Calculated properties

1. C₁₃H₈Cl₂O (C2/c, monoclinic): r2SCAN+rVV10 compression modulus 13 GPa
2. LaNiPdSnSb (P4/nmm): r²SCAN compression modulus 104 GPa
3. SrPt2Cd4 (P42/mnm): r²SCAN compression modulus 81 GPa
4. Ti₃Te₂Se₂ (C2/m, monoclinic): r²SCAN compression modulus 53 GPa
5. ScMnCoC2 (I-4m2): r²SCAN compression modulus 167 GPa
6. Zr-Ni-Al compound Zr₂NiAl (P1̄, triclinic): r²SCAN compression modulus 124 GPa
7. Ca3NbN3 (Cmcm): r²SCAN compression modulus 86 GPa
8. scandium tungsten silicide ScWSi (Pnma, orthorhombic): r²SCAN compression modulus 162 GPa
9. ScSbTe (I4/mmm, tetragonal): r2SCAN+rVV10 compression modulus 70 GPa
10. lanthanum platinum phosphide La₂PtP₂ (P6₃/mmc, hexagonal): r²SCAN compression modulus 101 GPa
11. Y3Ir7Ga2 (R-3m): r²SCAN compression modulus 207 GPa
12. T′-Sm2CuO4 (I4/mmm): r²SCAN compression modulus 157 GPa
13. ordered Ba₀.₅Sr₀.₅Sb (P6̄2m, hexagonal): r2SCAN+rVV10 compression modulus 34 GPa
14. Pd5AlI2 (I4/mmm): r2SCAN+rVV10 compression modulus 40 GPa
15. Y2Co2In2C (C2/m): r²SCAN compression modulus 84 GPa
16. ordered Ga₀.₅Al₀.₅F₃ (R3̄, rhombohedral): r²SCAN compression modulus 44 GPa
17. rhodium arsenide RhAs (Pnma, orthorhombic): r²SCAN compression modulus 172 GPa
18. Cd(VO)2(PO4)2 (Fdd2): r2SCAN+U compression modulus 131 GPa
19. Rh4Zn3Sn (P4/mmm): r²SCAN compression modulus 195 GPa
20. nickel cobalt manganese selenide NiCoMnSe₃ (P2₁/m, monoclinic): r2SCAN+rVV10 compression modulus 31 GPa
21. C₂H₆K₃O₈P (P1̄, triclinic): r2SCAN+rVV10 compression modulus 31 GPa
22. Zr-Nb-Zn compound Zr₄NbZn₃ (P4/mmm, tetragonal): r²SCAN compression modulus 112 GPa
23. pyrochroite MnO₂H₂ (P3̄m1, trigonal): r2SCAN+U+rVV10 compression modulus 58 GPa [lab value: bulk modulus = 37 GPa (CdI2-type layered hydroxide, high-pressure powder XRD)]
24. Ag-Zn-Al compound Ag₃Zn₂Al (P4/mmm, tetragonal): r²SCAN compression modulus 110 GPa
25. bismuth manganese selenide Bi₂MnSe₄ (C2/m, monoclinic): r2SCAN+rVV10 compression modulus 38 GPa
26. calcium manganese antimonide Ca₂MnSb₂ (Cmc2₁, orthorhombic): r2SCAN+rVV10 compression modulus 40 GPa
27. ordered CaIr₂Ga₁.₅Al₀.₅ (P4̄m2, tetragonal): r²SCAN compression modulus 132 GPa
28. La-Rh compound La₃Rh (Pnma, orthorhombic): r²SCAN compression modulus 35 GPa
29. Zr₃GeN₂ (P6₃/mmc, hexagonal): r²SCAN compression modulus 193 GPa
30. Ti-Fe-In compound TiFeIn₅ (P4/mmm, tetragonal): r²SCAN compression modulus 70 GPa
31. Ta-W compound Ta₁₀W (C2/m, monoclinic): r²SCAN compression modulus 211 GPa
32. Ba₅Si₃F (I4/mcm, tetragonal): r²SCAN compression modulus 30 GPa